ZrCuAl (P-62m, no. 189) | PET-OMat-S (machine-learned potential) | volume 16.7 Å3/atom
Ta2WAu (Ama2, no. 40) | EAM (force field) | volume 18.1 Å3/atom
Zn3Ga5 (R-3m, no. 166) | WC | volume 16.7 Å3/atom
ordered W0.25Mo0.75Ru (P-6m2, no. 187) | PBEsol | volume 14.4 Å3/atom
BaZnGa (P63/mmc) | r2SCAN+SOC | volume 28.7 Å3/atom
Fe3Pt (P63/mmc) | SevenNet-0 (machine-learned potential) | volume 13.1 Å3/atom; vs observed: Fe3Pt (Pm-3m): volume 12.97 Å³/atom (diffraction)
Hf4NbC5 (I4/m, no. 87) | PET-OMat-S (machine-learned potential) | volume 12.3 Å3/atom
ordered Rb2Al0.5InGa0.5As2O (P1, no. 1) | PBEsol | volume 25.5 Å3/atom
TiVO4 (Pmma, no. 51) | PBEsol | volume 10.9 Å3/atom
HfWO4 (I41md) | r2SCAN | volume 11.9 Å3/atom
Cs3Ag3As2 (R-3m, no. 166) | HSE06 | volume 34.0 Å3/atom
ordered Mg0.5Zn0.5InSiN3 (P1, no. 1) | LDA | volume 11.7 Å3/atom
YMo3WCu3O12 (R-3) | MACE-MPA-0 (machine-learned potential) | volume 11.6 Å3/atom
BaRh3Zn2 (P6/mmm, no. 191) | HSE06 | volume 18.2 Å3/atom
ordered Cd0.4Hg0.6Se0.4Te0.6 (Cm, no. 8) | PET-OMat-S (machine-learned potential) | volume 34.2 Å3/atom
MoTe2 (P63mc) | r2SCAN+rVV10 | volume 26.1 Å3/atom; vs observed: MoTe2 (P63/mmc): volume 24.96 Å³/atom (diffraction)